Computed values

WC run on MgLa₃Al, (001) film, thickness ≈ 11 Å, indexed as {110} in the underlying tetragonal cell finished: D(E) averaged from about 0.2 eV below to about 0.2 eV above EF = 1.008 states/eV per atom
PET-OMat-S (machine-learned potential) run on In₅AlAs₃Sb₃ (space group Pm), neutral missing In atom (site 1 of 5), 24-atom simulation cell, with respect to the elemental phases finished: formation enthalpy = 2.5 eV
PBEsol run on Cd₂Hg₃Te₅ (space group Cm), neutral missing Cd atom, 30-atom simulation cell, with respect to the elemental phases (remark: doubtful) finished: formation enthalpy = 2.0 eV
B3LYP run on Ra2AsI (space group R-3m), neutral I interstitial, 28-atom cell (remark: doubtful) finished: calculated largest spacing between adjacent energy levels near the Fermi level = 1.281 eV
PBEsol run on Na₂CN₂(100) slab (space group C2/m), thickness t = 11.8 Å finished: calculated electronic band gap = 2.4 eV
HSE06 run on Pb₃SnSe₂Te₂(010) slab (space group Cm), thickness t = 6.6 Å finished: electron affinity χ = 3.8 eV
PBEsol run on CaPd2SiP (space group I4mm), neutral Si-on-Pd antisite, 25-atom cell finished: D(E) averaged from about 0.4 eV below to about 0.4 eV above EF = 0.361 states/eV per atom
SevenNet-l3i5 (machine-learned potential) run on wolframite-type GaNbO₄ (remark: without LO-TO splitting) finished: maximum zone-center phonon frequency (no LO-TO splitting) = 775 cm-1
HSE06 run on K₂PbSnAs₂(112̄0) slab (space group P3m1), thickness t = 10.5 Å finished: nearest-neighbor distance averaged over all atoms = 2.881 Å, z_max − z_min of the slab's atomic positions = 9.288 Å, closest atom–atom distance = 2.545 Å
LDA run on β-PbO (space group Pbcm), Re substitutional on Pb, 1 in every 16 substituted (remark: doubtful: the moment doesn't fit the electron count, so bands are partly filled on this k-mesh) finished: calculated largest spacing between adjacent energy levels near the Fermi level = 0.816 eV, calculated highest occupied to lowest unoccupied eigenvalue gap = 0.000 eV; vs experiment: undoped PbO (orthorhombic beta, Pbcm): band gap 2.5 eV
r2SCAN run on Hf₆VAs₂(101̄0) slab (space group P6̄2m), thickness t = 12.7 Å finished: D(E) averaged from about 0.2 eV below to about 0.2 eV above EF = 0.825 states/eV per atom
PBEsol run on Pt6PdSn (space group P4/mmm), Cd substituting for Sn, 1 in 4 finished: D(E) averaged from about 0.4 eV below to about 0.4 eV above EF = 1.028 states/eV per atom
r2SCAN+SOC run on MgHf₂Zr(110) slab (space group P4mm), thickness t = 6.6 Å finished: WF = 3.7 eV
HSE03 run on RbPdF₆(112̄0) slab (space group R3̄m), thickness t = 3.9 Å finished: WF = 9.8 eV
LDA run on VSiSb (space group P4/nmm), (100) surface, 5.3 Å film finished: magnetization M = 0.4 μ_B/atom
r2SCAN+SOC run on LaYBi2 (space group R-3m), (11-20) surface, 4.5 Å film finished: specific surface energy = 0.8 J m⁻²
PBEsol run on ScAl4As3Se3 (space group Pmm2) finished: hole effective mass (harmonic mean over directions) = 0.843 m0, G_VRH = 14.65 GPa, E_VRH = 39.40 GPa, frequency of the highest optical mode at Γ in the computed cell = 410.8 cm-1, alloy formation enthalpy from the Pmm2 parent compounds Al₅As₃Se₃ and Sc₅As₃Se₃ = 54.66 meV/atom, isotropic Poisson ratio (VRH) = 0.344
v2-sregTM run on Sc5Sb4S (space group I4/mmm), (001) surface, 14.2 Å film finished: D(E) averaged from about 0.2 eV below to about 0.2 eV above EF = 0.269 states/eV per atom
r2SCAN run on ScCo2ZnGe2 (space group P-3m1), Mg substituting for Zn, 1 in 6 finished: energy of substitution = 0.0 eV
r2SCAN+rVV10 run on Pd₁₃Cu₃ (space group Amm2), Pt substitutional on Pd (site 3 of 7), 1 in every 26 substituted (remark: doubtful: it includes the strain energy of another functional's geometry) finished: energy of substitution = -0.2 eV
LDA run on Zr₃Ir (space group Pm3̄n) (remark: doubtful: it includes the strain energy of another functional's geometry) finished: ΔEf = -0.4 eV atom⁻¹
r2SCAN run on HfMoN (space group P4/nmm) finished: lattice parameter a = 3.179 Å, c lattice constant = 7.801 Å
r2SCAN run on TiMo(010) slab (space group Pmmn), thickness t = 4.7 Å finished: D(E) averaged from about 0.2 eV below to about 0.2 eV above EF = 1.031 states/eV per atom
PBEsol+DMFT run on La2NiO4 (space group Cmce) finished: largest long-lived d-shell local moment in the paramagnetic state = 1.837 μB, highest instantaneous on-site magnetic moment of the d electrons = 1.888 μB